Simulation summary

| Formula | Symmetry | Case | Functional | Result | measured |
|---|---|---|---|---|---|
| Gd2S3-type Sc<sub>2</sub>O<sub>3</sub> | - | - | HISS | calculated direct band gap 4.787 eV | Sc2O3 (Ia-3): band gap 6.0 eV (approximate) |
| chalcopyrite MgSiAs<sub>2</sub> | - | biaxial ε<sub>∥</sub> = +3%, (001) plane | PBEsol | calculated direct band gap 0.826 eV | unstrained MgSiAs2 (I-42d): band gap 1.83 eV |
| trigonal HgZn<sub>5</sub>Se<sub>2</sub>Te<sub>4</sub> | P3m1, #156 | - | DD-RSH-CAM | calculated direct band gap 1.509 eV | - |
| trigonal Hf<sub>2</sub>SnS<sub>2</sub>Se<sub>4</sub> | P3m1, #156 | -2% uniaxial strain parallel to [11-20] | HSE06+D3(BJ) | calculated direct band gap 1.763 eV; E(ε) − E(0) 3.878 meV per atom; uniaxial tensile stress (negative in compression) -2.735 GPa | - |
| Ga3Al2BAs6 | P3m1 | +0.8% biaxial strain in the (0001) plane | HSE06 | calculated direct band gap 0.634 eV; E(ε) − E(0) 1.487 meV per atom; mean in-plane stress σ<sub>∥</sub> (positive = tensile) 1.375 GPa | - |
| rhombohedral cadmium zinc oxide (Cd<sub>2</sub>Zn<sub>5</sub>O<sub>7</sub>) | R3m, #160 | - | PBEsol0+SOC | calculated direct band gap 1.644 eV | - |
| trigonal magnesium mercury zinc sulfide (Mg<sub>2</sub>HgZnS<sub>4</sub>) | P3m1, #156 | at 2 GPa | HISS | calculated direct band gap 2.694 eV | - |
| tetragonal ordered AlP<sub>0.2</sub>Sb<sub>0.8</sub> | I-4, #82 | biaxial ε<sub>∥</sub> = +2.4%, (001) plane | HSE06 | calculated direct band gap 2.109 eV | - |
| BaCaBi2O4I2 | Amm2 | +1% biaxial strain in the (001) plane | HSE06 | calculated direct band gap 4.135 eV | - |
| Al6Si5 | R-3c | -0.8% biaxial strain in the (0001) plane | DD-RSH-CAM | calculated direct band gap 1.071 eV | - |
| cubic titanium platinum silicide (TiPtSi) | F-43m, #216 | - | AM05 | calculated direct band gap 1.731 eV | - |
| orthorhombic SnSTe | I2<sub>1</sub>2<sub>1</sub>2<sub>1</sub>, #24 | -3% uniaxial strain parallel to [100] | PBEsol | calculated direct band gap 0.389 eV | - |
| cubic intermetallic MgZrIrAl | F-43m, #216 | - | BLYP | calculated direct band gap 1.272 eV | - |
| orthorhombic ordered Sn<sub>0.2</sub>Si<sub>0.8</sub>C | Imm2, #44 | - | PBEsol | calculated direct band gap 0.926 eV | - |
| Zn6PbS6Se | R3m | on the lattice of Zn6HgS6Se | Hartree-Fock | calculated direct band gap 6.958 eV | - |
| hexagonal NaBC | P6<sub>3</sub>/mmc, #194 | biaxial ε<sub>∥</sub> = +3%, (0001) plane | r2SCANh | calculated direct band gap 2.053 eV | - |